Crystal & Symmetry & Functional & Result & measured \\
\hline
Au3RhTa4 & I4/mmm, tetragonal & r²SCAN & density ρ 17.57 g/cm^3; average nearest-neighbor distance 2.829 angstrom; a-axis lattice constant 5.658 angstrom; cell parameter along the c axis 8.369 angstrom; average distance d_avg from Rh to the 12 nearest atoms 2.873 angstrom; average distance d_avg from Au to the 12 nearest atoms 2.873 angstrom & - \\
Br3Cl2In5 & C2/m, monoclinic & r²SCAN & density ρ 4.241 g/cm^3; average nearest-neighbor distance 3.214 angstrom; a-axis lattice constant 15.43 angstrom; b 4.648 angstrom; cell parameter along the c axis 11.03 angstrom; ∠(a, c) of the conventional cell 118.9 ° & - \\
CdCu2Se2SiTe2 & Fmm2, orthorhombic & r²SCAN & density ρ 5.622 g/cm^3; average nearest-neighbor distance 2.455 angstrom; a-axis lattice constant 8.386 angstrom; b 8.458 angstrom; cell parameter along the c axis 11.34 angstrom; mean bond length between the Cd site and its 4 nearest neighbours 2.761 angstrom & - \\
Cd6SeTe5 & Cm, monoclinic & HSE & density ρ 5.624 g/cm^3; average nearest-neighbor distance 2.781 angstrom; a-axis lattice constant 22.68 angstrom; b 4.590 angstrom; cell parameter along the c axis 7.947 angstrom; ∠(a, c) of the conventional cell 96.67 ° & - \\
AlInO3 & P2_1/m, monoclinic & HSE & density ρ 5.066 g/cm^3; average nearest-neighbor distance 1.866 angstrom; a-axis lattice constant 5.233 angstrom; b 3.290 angstrom; cell parameter along the c axis 7.561 angstrom; ∠(a, c) of the conventional cell 107.1 ° & - \\
Ge2SeS & Pmc21 & r²SCAN+rVV10 & density ρ 4.753 g/cm^3; average nearest-neighbor distance 2.455 angstrom; a-axis lattice constant 3.705 angstrom; b 4.495 angstrom; cell parameter along the c axis 10.76 angstrom; average distance d_avg from Se to the 3 nearest atoms 2.551 angstrom & - \\
monoclinic aluminium niobate & - & r²SCAN & density ρ 4.329 g/cm^3; average nearest-neighbor distance 1.859 angstrom; a-axis lattice constant 12.13 angstrom; b 3.767 angstrom; cell parameter along the c axis 6.482 angstrom; ∠(a, c) of the conventional cell 107.8 ° & a = 12.156, b = 3.735, c = 6.489 Å (X-ray powder diffraction, on the paper's own axes) \\
Cs4Na2Li2TeSe3 & Fmm2 & r²SCAN & density ρ 3.961 g/cm^3; average nearest-neighbor distance 3.135 angstrom; a-axis lattice constant 9.887 angstrom; b 9.970 angstrom; cell parameter along the c axis 16.26 angstrom; average distance d_avg from Te to the 4 nearest atoms 3.001 angstrom & - \\
AsCuS & Pmn2_1, orthorhombic & r²SCAN & density ρ 5.465 g/cm^3; average nearest-neighbor distance 2.281 angstrom; a-axis lattice constant 3.550 angstrom; b 4.936 angstrom; cell parameter along the c axis 5.915 angstrom; mean bond length between the Cu site and its 6 nearest neighbours 2.467 angstrom & AsCuS (lautite, Pna21): density = 4.9 g/cm³ \\
CSn11 & P3m1, trigonal & r²SCAN & density ρ 5.677 g/cm^3; average nearest-neighbor distance 2.681 angstrom; a-axis lattice constant 4.471 angstrom; cell parameter along the c axis 22.27 angstrom; average distance from the Sn site to its first coordination shell 2.777 angstrom & - \\
Ba2ClLuO3 & P4/nmm, tetragonal & r²SCAN & density ρ 6.364 g/cm^3; average nearest-neighbor distance 2.414 angstrom; a-axis lattice constant 4.330 angstrom; cell parameter along the c axis 14.84 angstrom; mean bond length between the Lu site and its 5 nearest neighbours 2.169 angstrom & - \\
AlC2SeTi4 & P-6m2, hexagonal & r²SCAN & density ρ 4.874 g/cm^3; average nearest-neighbor distance 2.290 angstrom; a-axis lattice constant 3.161 angstrom; cell parameter along the c axis 12.66 angstrom; mean bond length between the Al site and its 12 nearest neighbours 3.029 angstrom & - \\
AgCs2AlF6 & Fm-3m & HSE & density ρ 5.055 g/cm^3; average nearest-neighbor distance 2.164 angstrom; a-axis lattice constant 8.777 angstrom; mean bond length between the Cs site and its 12 nearest neighbours 3.124 angstrom & a = 8.729 Å (cubic elpasolite, high-pressure form) \\
Hg3MgS2Se2 & Cmm2, orthorhombic & r²SCAN & density ρ 6.555 g/cm^3; average nearest-neighbor distance 2.536 angstrom; a-axis lattice constant 8.457 angstrom; b 8.485 angstrom; cell parameter along the c axis 5.989 angstrom; mean bond length between the Mg site and its 4 nearest neighbours 2.520 angstrom & - \\
KICl2 (potassium dichloroiodate(I)) & P6_3/mmc, hexagonal & r²SCAN & density ρ 2.355 g/cm^3; average nearest-neighbor distance 2.721 angstrom; a-axis lattice constant 4.978 angstrom; cell parameter along the c axis 15.57 angstrom; mean bond length between the K site and its 6 nearest neighbours 3.162 angstrom & - \\
BaCaS4 & P2/c, monoclinic & HSE & density ρ 3.170 g/cm^3; average nearest-neighbor distance 2.414 angstrom; a-axis lattice constant 8.952 angstrom; b 4.628 angstrom; cell parameter along the c axis 8.743 angstrom; ∠(a, c) of the conventional cell 117.9 ° & - \\